Task: estimate the r2SCAN result for MgVMnH6 in P4/nmm (no spin).
Answer: ρ_calc 3.85 g/cm3, cohesion energy 2.72 eV/atom and density of states at the Fermi level 0.379 per eV per atom

Q: What does PBE give for Bi2O3 in C2/c, no. 15?
A: The V/N is 17.4 Å3/atom.
Experimentally, Bi2O3 (P-421c) has a volume of 16.88 Å³/atom (diffraction).

Q: What does r2SCAN fit to orders, Monte Carlo give for Ba3MnFe2O9 in P63mc (transition: Curie)?
A: The Curie temperature TC by total-energy mapping is 132 K.

Task: estimate the r2SCAN+U result for Ba2CoO6Ta in Fm-3m, no. 225 (spin polarization neglected).
Answer: V/N 12.6 Å3/atom

Task: estimate the r2SCAN+rVV10 result for InTe3YZn in Cmcm, no. 63 (remark: the crystal is unstable).
Answer: tellurium release energy referenced to solid Te 0.44 eV per Te atom

Task: estimate the r2SCAN+rVV10 result for S4TaW in Pmma, no. 51.
Answer: V/N 18.8 Å3/atom

Task: estimate the r2SCAN+rVV10 result for K3Rh8Sb8 in I4/mmm, no. 139.
Answer: V/N 25.6 Å3/atom

Q: What does r2SCAN give for B-type Ho2O3?
A: The formation energy from the elements is -3.90 eV/atom.
In the lab, Ho2O3 (Ia-3) shows a formation enthalpy of -449.5 kcal/mol (298 K, combustion calorimetry).

Q: What does HSE06 give for O2Ti in C2, no. 5?
A: The calculated band gap is 4.28 eV.
In experiments on O2Ti (phase not stated), the band gap is 3.0 eV (298 K).

Q: What does r2SCAN give for Ba2CuO4Pd in P21/m, no. 11?
A: The ρ_calc is 6.24 g/cm3, the energy relative to competing phases is 30 meV atom⁻¹ and the cohesion energy is 4.74 eV/atom.

Q: What does HSE06 give for Ba3Er2O6 in C2/m?
A: The V/N is 18.5 Å3/atom.

Q: What does r2SCAN+rVV10 give for Cu2S4SiSn in P3121, no. 152?
A: The formation energy from the elements is -0.50 eV/atom.

Task: estimate the r2SCAN result for Ni2AlSi in P21.
Answer: formation energy from the elements -0.57 eV/atom

Task: estimate the r2SCAN+rVV10 result for Ag2O2Pb in C2/c, no. 15.
Answer: ρ_calc 8.84 g/cm3, energy relative to competing phases -4 meV atom⁻¹ and cohesion energy 3.65 eV/atom

Q: What does r2SCAN give for Ga2Pd in Fm-3m, no. 225?
A: The shear elastic modulus is 18 GPa and the Young modulus is 52 GPa.

Q: What does r2SCAN+U give for Li23Mn11SbO36 in C2 (remark: the magnetic order is undecided)?
A: The largest atomic magnetic moment is 2.63 Bohr magnetons and the magnetic polarization J is 0.64 T.